Calculated properties

MACE-MPA-0 (machine-learned potential) gives IrAlO4 (I41md) an elastic stiffness constant C44 of 91.01 GPa, a Poisson's ratio (Voigt–Reuss–Hill average) of 0.309, a longitudinal sound speed in the polycrystalline material of 6.142 km/s, a polycrystalline transverse sound velocity of 3.228 km/s and a Debye characteristic temperature from elastic data of 497.3 K. PET-OMat-S (machine-learned potential) predicts that Fe3Al2 (Fdd2) (-1.6% biaxial strain in the (010) plane) has an atomic volume of 12.2 Å³ per atom. optPBE-vdW predicts that ordered In2Se0.5S0.5 (P-3m1) has an atomic volume of 27.9 Å³ per atom. HSE gives hexagonal-diamond Ge (P63/mmc) (+4.5% biaxial strain in the (11-20) plane) an atomic volume of 24.7 Å³ per atom. As measured, unstrained Ge (Fd-3m) has a volume of 22.64 Å³/atom (298 K, diffraction). HSE06+D3(BJ) gives C12H12N2Te2 (P-1) (+2.4% [001] uniaxial strain, lateral dimensions fixed) a computed direct gap E_g,dir of 2.154 eV and a hole effective mass (harmonic mean over directions) of 1.369 m_0. HSE gives Al2CuPS2 (I-4m2) a mass density of 3.058 g/cm³, an avg. NN distance r_NN of 2.306 Å, a lattice constant a of 3.777 Å, a c-axis length of 16.18 Å and a ⟨d_NN⟩ (S site, 4-fold coordination) of 2.310 Å. BEEF-vdW predicts that Ni2AgAl5 (Imm2) has a density of states N(E) averaged over approximately E_F ± 0.2 eV of 0.443 states/eV per atom. r²SCAN gives hexagonal B2Ta (ε_[11-20] = +3.6%, uniaxial) a density of states N(E) averaged over approximately E_F ± 0.2 eV of 0.317 states/eV per atom, an average v_F of 8.997 10⁵ m/s, a ΔE vs. the undeformed cell of 17.05 meV atom⁻¹ and a σ_uniaxial (tensile > 0) of 16.05 GPa. GGA-PBEsol gives ordered Li4Sn0.5Ge0.5O4 (Amm2) ([010]–[001] shear strain: +3%) a hole effective mass (harmonic mean over directions) of 1.509 m_0, a 50th-percentile optical transition energy of 9.076 eV, a ΔE vs. the undeformed cell of 1.165 meV atom⁻¹ and a tangential stress of 1.235 GPa. HSE predicts that C2RuSc (P4/nmm) (same cell size and shape as ScFeC2) has a density of states N(E) averaged over approximately E_F ± 0.2 eV of 0.287 states/eV per atom, a G_Hill of 112.3 GPa, an E_Hill of 299.8 GPa, an elastic stiffness constant C11 of 492.2 GPa, an elastic stiffness constant C12 of 304.2 GPa and an elastic stiffness constant C13 of 159.4 GPa. BLYP predicts that Na6Sn2Zn (C2/m) (remark: doubtful: it includes the strain energy of another functional's geometry) has a formation energy of -0.23 eV atom⁻¹. GGA-PBEsol predicts that ordered Cd0.2Zn0.8Se0.2Te0.8 (Imm2) has a bulk modulus K of 51 GPa. PET-OMat-S (machine-learned potential) gives Al2FeIr2MnSc2 (P-4m2) a G_Hill of 59.67 GPa, an E_Hill of 156.5 GPa, an elastic stiffness constant C11 of 232.9 GPa, an elastic stiffness constant C12 of 70.09 GPa, an elastic stiffness constant C13 of 117.5 GPa and an elastic stiffness constant C33 of 172.5 GPa. HSE06+D3 gives C5N4 (R3c) (under 2 GPa) a ΔV/V_0 of -14.19 %. WC predicts that YTiTaO6 (P-31c) has a computed band-gap energy of 3.38 eV. HSE predicts that W6Os7 (R-3m) (on the lattice of W6Fe7) has a density of states N(E) averaged over approximately E_F ± 0.4 eV of 0.520 states/eV per atom.